First-principles data

Q: What does DFT-r2SCAN give for CuAu-ordered GaAs0.5Sb0.5 [P-4m2, No. 115] (ε_biax = -2.4% in the (001) plane)?
A: The computed smallest direct gap is 0.314 eV.
As measured, unstrained GaAs0.5Sb0.5 (alloy, F-43m) has a band gap of 0.81 eV.

Task: estimate the SevenNet-0 (machine-learned potential) result for B2 CuPd [Pm-3m].
Answer: volume 13.7 Å³ per atom
In experiments on CuPd (Pm-3m), the volume is 13.34 Å³/atom (diffraction).

Task: estimate the DFT-r2SCAN result for lithium fluoride (LiF) [Fm-3m, No. 225] (at 7.5 GPa).
Answer: volume 7.3 Å³ per atom
In the lab, LiF (Fm-3m) at ambient pressure shows a volume of 8.17 Å³/atom (diffraction).

Q: What does DFT-PBE give for TiAg3 [Pm-3m, No. 221] (remark: without LO-TO splitting)?
A: The top optical phonon is 174 cm⁻¹.

Q: What does PET-MAD-S 1.6 (machine-learned potential) give for NaTlF4 [R-3m, No. 166]?
A: The bulk modulus is 65 GPa.

Q: What does PW91 give for PbIn2O4 [Cc, No. 9]?
A: The computed band gap is 2.42 eV.

Q: What does SevenNet-0+D3(BJ) (machine-learned potential) give for ordered Hf0.5Zr0.5GeO4 [I-4, No. 82] (remark: without LO-TO splitting)?
A: The top optical phonon is 740 cm⁻¹.

Task: estimate the PET-OMat-S (machine-learned potential) result for Cs2In2Br3F3 [R3m, No. 160] (ε_biax = +2.4% in the (0001) plane).
Answer: volume 31.3 Å³ per atom

Task: estimate the PBE+D3(BJ) result for ordered In0.125Ga0.625Al0.25Se [P3m1, No. 156] (ε_biax = +3% in the (0001) plane).
Answer: hole mass (harmonic mean over directions) 0.145 m_e, energy relative to the unstrained cell 13.72 meV/atom and mean in-plane stress, positive in tension 2.813 GPa

Task: estimate the DFT-PBEsol result for TaNb2VO10 [Pm, No. 6] (at 12 GPa).
Answer: lattice constant a 3.832 Å, lattice constant b 3.699 Å, lattice constant c 12.43 Å, density 5.444 g/cm³, mean distance to the nearest neighbour 1.814 Å and shortest distance from O to its first shell of neighbours 1.605 Å

Task: estimate the GFN1-xTB (tight binding) result for zincblende gallium(III) phosphide [F-43m, No. 216] (+1% [110] uniaxial strain).
Answer: energy relative to the unstrained cell 0.716 meV/atom and uniaxial stress, positive in tension 1.014 GPa

Task: estimate the AM05 result for Sc5VN6 [P-3m1, No. 164] (remark: doubtful: it includes the strain energy of another functional's geometry).
Answer: energy of formation -2.05 eV per atom

Q: What does DFT (LDA) give for ordered PbS0.25Se0.25Te0.5 [Pm, No. 6] (remark: doubtful)?
A: The mean electron mass is 0.23 electron masses.

Task: estimate the PET-OMat-S (machine-learned potential) result for hexagonal diamond silicon (-1% [1-100] uniaxial strain).
Answer: energy relative to the unstrained cell 1.021 meV/atom and uniaxial stress, positive in tension -1.618 GPa

Q: What does DFT-HSE06 give for α-lead(II) fluoride?
A: The computed smallest direct gap is 5.867 eV.
In the lab, PbF2 (CaF2 type, Fm-3m) shows a band gap of 5.0 eV (approximate).

Q: What does PET-MAD-S 1.6 (machine-learned potential) give for NaAsTe2 [P4/mbm]?
A: The elastic constant C11 is 20.13 GPa, the elastic constant C12 is 15.15 GPa, the elastic constant C13 is 9.69 GPa, the elastic constant C33 is 56.48 GPa and the elastic constant C44 is -9.85 GPa.

Q: What does rigid-ion Morse (force field) give for alpha-quartz germania [P3221, No. 154] (at 3 GPa)?
A: The lowest optical phonon at the zone centre (negative if imaginary) is 146.4 cm⁻¹.

Task: estimate the PET-OMat-S (machine-learned potential) result for HfCrN2 [P-6] (remark: not the ground state; without LO-TO splitting).
Answer: top optical phonon 696 cm⁻¹

Task: estimate the PET-OMAD-S+D3(BJ) (machine-learned potential) result for bismuth tantalate (BiTaO4) [I41/amd, No. 141] (uniaxially strained by -3% along [001], zero transverse strain).
Answer: energy relative to the unstrained cell 11.42 meV/atom and uniaxial stress, positive in tension -8.275 GPa

Q: What does DFT-PBEsol give for Fe3Ag3Se4 [Cm]?
A: The net moment is 0.99 μB per atom.

Q: What does MACE-MPA-0 (machine-learned potential) give for a two-dimensional (2D) nanosheet of niobium diselenide (NbSe2) (under an in-plane biaxial strain of +0.75%) (remark: without LO-TO splitting)?
A: The top optical phonon is 288 cm⁻¹.

Task: estimate the DFT-PBEsol result for Sn3S5Se [P3m1, No. 156] (ε_biax = -2.25% in the (0001) plane).
Answer: mean electron mass 0.35 electron masses

Q: What does DFT-PBE give for chromium(VI) oxide (CrO3) [Ama2, No. 40] (ε_biax = -1.2% in the (001) plane) (remark: doubtful: the k-points may have missed a band edge, or a crossing of bands)?
A: The mean electron mass is 5.76 electron masses.

Task: estimate the optB88-vdW result for ordered In0.25Ga0.75P0.75Sb0.25 [Pmm2, No. 25] (-1.2% [100] uniaxial strain) (remark: doubtful).
Answer: density of states within about 0.2 eV of the Fermi level 0.027 states/eV per atom

Task: estimate the optB88-vdW result for Hf4Pt3NiGe4 [R3m, No. 160].
Answer: mean electron mass 1.13 electron masses

Q: What does DFT-r2SCAN give for AgCuPdSn [Pm, No. 6] (ε_biax = +1.2% in the (100) plane)?
A: The longest distance from Cu to its first shell of neighbours is 3.059 Å and the strain normal to the (100) plane is -1.554 %.

Task: estimate the DFT-PBEsol result for LaCeH6 [R-3m, No. 166] (-3.6% biaxial (11-20) strain at constant perpendicular cell length).
Answer: spin polarisation near the Fermi level 95.67 %, largest spin moment on one atom 0.867 μB, energy relative to the unstrained cell 18.53 meV/atom and mean in-plane stress, positive in tension -8.296 GPa

Task: estimate the MEAM (force field) result for Mn3Fe8Co [R32].
Answer: volume 11.9 Å³ per atom

Task: estimate the DFT-r2SCAN result for PtIn2 [Fm-3m].
Answer: volume 21.9 Å³ per atom
As measured, it has a volume of 21.37 Å³/atom (diffraction).

Task: estimate the DFT-PBEsol result for pyrite-type platinum diantimonide [Pa-3, No. 205].
Answer: density of states within about 0.4 eV of the Fermi level 0.174 states/eV per atom

Task: estimate the r2SCAN+D3(BJ) result for cupric bromide (CuBr2) [C2/m, No. 12] (ε_biax = -0.8% in the (001) plane).
Answer: density of states within about 0.2 eV of the Fermi level 0.686 states/eV per atom, mean Fermi velocity 3.403 10⁵ m/s, energy relative to the unstrained cell 0.721 meV/atom and mean in-plane stress, positive in tension -0.530 GPa

Task: estimate the DFT-PBEsol result for HfSnO2Te2 [Cmmm, No. 65] (at 16 GPa).
Answer: volume 17.8 Å³ per atom